Simulation summary

With HSE, we obtain for CuAu-ordered Ga₀.₅Al₀.₅N (-3% uniaxial strain along [001]) a theoretical smallest direct gap of 4.247 eV.
Calculations on rhombohedral Al1 Sb1 [R3̄m] (at 2 GPa) with rSCAN yield a theoretical band gap of 0.0 eV. Measurements on Al1 Sb1 (F-43m) at ambient pressure find a band gap of 1.6 eV (300 K).
Calculations on 4H-BaMnO3 [P63/mmc] (+3% biaxial strain in the (11-20) plane, other dimensions held) with GGA-PBEsol (remark: not the ground state) yield a mean electron effective mass of 0.72 m_e.
With GGA-PBEsol, we obtain for trigonal C6 Si5 Sn1 [P3m1] (at 3 GPa) a volume of 11 Å³/atom.
Calculations on Cd3ZnSe4 [P3m1] with MACE-MPA-0 (machine-learned potential) yield a volume of 29 Å³/atom.
With PBE+D3(BJ), we obtain for hexagonal C2 Cu4 F3 N3 [P6̄2m] (remark: doubtful) a lattice constant c of 8.169 Å.
Calculations on InSbSe2Te [R3m] with LDA (VWN) yield a theoretical smallest direct gap of 0.895 eV.
Calculations on orthorhombic In1 Li1 O2 [Cmmm] with PBEsol+D3(BJ) yield a theoretical band gap of 1.4 eV. Experiment gives In1 Li1 O2 (tetragonal, I41/amd) a band gap of 4.0 eV (powder, UV-vis diffuse reflectance).